Calculated properties

B₂NAs [#115], using the B₂NP cell parameters by DFT (r2SCAN) -> calculated band gap 0.00 eV
antiperovskite Cr3GaN [Pm-3m] by hybrid DFT (HSE06) -> calculated band gap 0.00 eV
Cs₄Sb₃Br₃ [#8] by hybrid DFT (HSE06) -> calculated band gap 0.00 eV
SnSi₄C₅ [#156] by GW (G0W0 from PBE) -> calculated band gap 1.33 eV
MgZn2Se3 [Imm2], +1.5% uniaxial strain along [001] by RPBE -> calculated band gap 1.57 eV
MgZn₃O₄ [#8], (001) biaxial strain, ε = +4.5% by PBE0@PBE -> calculated band gap 3.38 eV; vs measured: Mg0.25Zn0.75O (alloy, wurtzite, P63mc): band gap = 3.8 eV (film, 300 K, optical absorption)
RbNaBeF₄ [#173] by HSE06@PBE -> calculated band gap 8.47 eV
W₂MoReS₈ [#25], (010) biaxial strain, ε = +0.75% by DFT (PBE) -> calculated band gap 0.00 eV
HfGeO4 [I41/a], +4.5% shear strain between [100] and [001] by DFT (r2SCAN) -> calculated band gap 4.92 eV
HfSnSe₃Te [#8], (100) biaxial strain, ε = +2% by PBE+D3(BJ) -> calculated band gap 0.00 eV
GaAl₂AsSb₂ [#156] by GW (G0W0 from PBE) -> calculated band gap 0.67 eV
Zn₅SSe₂Te₂ [#160], uniaxial [11-20] strain of +2.4% by DFT (PBE) -> calculated band gap 0.32 eV
K₂CuSbI₆ [#225] by DFT (PBEsol) -> calculated band gap 0.00 eV
TaW3Se8 [Pmm2], +3% biaxial strain in the (010) plane, other dimensions held by GFN1-xTB (tight binding) -> calculated band gap 0.00 eV
Na6PbWO8 [P2] by hybrid DFT (HSE06) -> calculated band gap 3.23 eV
B1 CsBr by GW (G0W0 from PBE) -> calculated band gap 6.71 eV; vs measured: CsBr (CsCl type, Pm-3m): band gap = 7.3 eV (mostly low-temperature values)
AuSn₈Sb [#21], (001) biaxial strain, ε = -0.8% by DFT (PBE) -> calculated band gap 0.00 eV
GaAlN₂ [#156] by HSE06@PBE -> calculated band gap 4.07 eV
W₅MoN₆ [#25] by PW91 -> calculated band gap 0.00 eV
In₂SeS [#164] by GW (G0W0 from PBEsol) -> calculated band gap 1.15 eV
PbGeBr₂I₂ [#166] by DFT (LDA) -> calculated band gap 1.10 eV
Ge₂Sb₂S₅, 2D form by DFT (PBEsol) -> calculated band gap 0.51 eV
ZrTi7Si8 [Amm2], -2.4% biaxial strain in the (100) plane, other dimensions held by DFT (PBE) -> calculated band gap 0.00 eV
Y₂Sc₃N₅ [#71] by DFT (PBE) -> calculated band gap 0.00 eV
SiGeO₄ [#1] by RPBE+D3 -> calculated band gap 4.31 eV
Bi₅SbSe₃Te₃ [#156] by hybrid DFT (HSE06) -> calculated band gap 0.00 eV
Cu₂InAlSe₄ [#82], uniaxial [100] strain of -1.5% by DFT (PBEsol) -> calculated band gap 0.24 eV
Ti2Se2STe [P3m1], at 8 GPa by LDA (VWN) -> calculated band gap 0.00 eV
Ga₃As₂Sb [#44], (100) biaxial strain, ε = -2% by DFT (PBE) (remark: doubtful: the gap is so narrow that the bands may be crossed or inverted) -> calculated band gap 0.08 eV
Ba2InTaO6 [P4/mmm], -1.5% biaxial strain in the (110) plane, other dimensions held by HSE06@PBE -> calculated band gap 2.12 eV
orthorhombic perovskite LaScO₃, uniaxial [001] strain of -1.5% by hybrid DFT (HSE06) -> calculated band gap 5.95 eV; vs measured: unstrained LaScO3 (Pnma): band gap = 6.0 eV (onset of optical conductivity)
Ge2HfN4 [Cc], +0.5% biaxial strain in the (100) plane by DFT (LDA) -> calculated band gap 1.40 eV